First-principles data

AM05 predicts that Zn2STe [#156] has a theoretical Eg (direct) of 0.224 eV. PBE+D3(BJ) predicts that Nb2Se3Te [#164] (P-3m1 configuration, 5% heteroatomic pairs) has a relative energy vs. the P3m1 ordering with 20% heteroatomic pairs of 7.883 meV/atom. Experiment gives NiMn (Pm-3m) a volume of 13.23 Å³/atom (diffraction). PBEsol gives B2 NiMn [#221] a V/N of 11.9 A^3/atom. PBE+U predicts that SrCr2Ge2O8 [#147] has a lattice constant a of 5.411 Å and a c-axis lattice parameter of 8.287 Å.